Simulation summary

* Gd2CuBi2 (P63mc): DFT-r2SCAN D_calc 9.77 g/cm3, E_compound − E_competing phases 131 meV/atom, cohesive energy per atom 4.04 eV atom⁻¹, density of states at the Fermi energy 0.32 per eV per atom
* GaTlO2 (R32): DD-r2SCANH with spin-orbit coupling difference between the lowest direct and fundamental band gaps (E_dir − Eg) in DD-r2SCANH 0.14 eV
* La3SbTe3 (R3c): r2SCAN+rVV10 volume per atom 32.2 Å^3/atom
* aluminum orthoborate (Pbca): r2SCAN0 net magnetization 0.00 Bohr magnetons per atom
* CrMn2O6 (P-1), element: Li: the filling of voids (a learned potential's choice of filling) lithium atoms accommodated per host formula unit 1
* Tl2HgO2 (C2/m): r2SCAN+rVV10 bulk elastic modulus 22 GPa
* MnBaO2 (I-42d): DFT-HSE06 theoretical Eg 2.94 eV
* GaCoSr2O5 (Ima2): DFT-r2SCAN D_calc 5.39 g/cm3, E_compound − E_competing phases 30 meV/atom, cohesive energy per atom 5.15 eV atom⁻¹, density of states at the Fermi energy 0.18 per eV per atom
* CaCo3O4 (Pnma): r2SCAN+U net magnetization 0.00 Bohr magnetons per atom
* TcCuBa2O6 (I4/mmm): DFT-r2SCAN (remark: the magnetic order is undecided) net magnetization 0.16 Bohr magnetons per atom
* PdMgTl2F6 (I4/mmm): r2SCAN+rVV10 theoretical smallest valence-to-conduction band separation at the same k-point 1.69 eV
* yttrium scandate (C2/m): DFT-r2SCAN theoretical Eg 5.02 eV; vs lab value: YScO3 (phase not stated): band gap = 5.8 eV (film, co-sputtered on Ge)
* CuSBr (P2_1/c): r2SCAN+D4 D_calc 4.06 g/cm3, E_compound − E_competing phases 142 meV/atom
* ReCs2O2F4 (C2/m): DFT-r2SCAN D_calc 5.45 g/cm3, E_compound − E_competing phases 67 meV/atom, cohesive energy per atom 4.54 eV atom⁻¹
* WCoN2 (P6_3mc): DFT-r2SCAN highest magnetic moment on any atom 2.14 μB, saturation magnetisation μ_0M_s 0.00 T, abs(P(EF)) 0.0 %, lowest energy among non-FM spin configurations, referenced to FM -9 meV per magnetic atom
* Ti6RhIr (Pm-3): DFT-PBE D_calc 7.65 g/cm3, E_compound − E_competing phases 27 meV/atom, cohesive energy per atom 6.09 eV atom⁻¹, density of states at the Fermi energy 1.59 per eV per atom
* calcium hydrogen difluoride (I-42d): DFT-PBE ΔHf -2.56 eV atom⁻¹
* EuSeO3 (P-1): DFT-r2SCAN volume per atom 17.5 Å^3/atom
* bismuth copper oxysulfide (P4/nmm): DFT-HSE06 theoretical smallest valence-to-conduction band separation at the same k-point 1.55 eV; vs lab value: band gap = 1.1 eV (tetragonal ZrCuSiAs type, powder, 300 K, UV-Vis diffuse reflectance)
* BiPbCsBr6 (P2_1), gap: HSE06, wavelength: 589, thickness: 500: r2SCAN+rVV10 with independent particles and HSE06's gap, at long wavelengths index of refraction n(λ → ∞) at the independent-particle level 2.14, Δn(ω→0) in the IPA 0.030
* Ni3Rb4F12 (P2/m): r2SCAN+U D_calc 4.11 g/cm3, E_compound − E_competing phases 30 meV/atom
* SrRbI3 (R3c): vdW-DF3-opt2 net magnetization 0.00 Bohr magnetons per atom
* Pb2TeI2 (R-3m): rev-vdW-DF2 D_calc 6.71 g/cm3, E_compound − E_competing phases 9 meV/atom
* ZnBaS2 (Pnma): DFT-PBE volume per atom 25.3 Å^3/atom
* rock-salt CaSe (Fm-3m): r2SCAN's bands and phonons, by Fröhlich's formula Fröhlich coupling constant α of the more strongly coupled carrier (r2SCAN phonons) 1.6
* sodium metaborate (R-3m): DFT-r2SCAN net magnetization 0.00 Bohr magnetons per atom
* Mo2CrSi6 (Fmmm): DFT-r2SCAN volume per atom 12.8 Å^3/atom
* FeOsO4 (P2/c), transition: Curie: r2SCAN linear response, Monte Carlo TC (linear response) 939 K
* Ca2LaMg (P4/mmm): DFT-r2SCAN D_calc 2.80 g/cm3, E_compound − E_competing phases 97 meV/atom, cohesive energy per atom 2.42 eV atom⁻¹, density of states at the Fermi energy 1.00 per eV per atom
* Ga4CoY (Cmcm): DFT-r2SCAN net magnetization 0.00 Bohr magnetons per atom
* LiGe (I4_1/a): DFT-r2SCAN bulk elastic modulus 45 GPa
* PdSeS (P2_12_12_1): r2SCAN+rVV10 volume per atom 20.5 Å^3/atom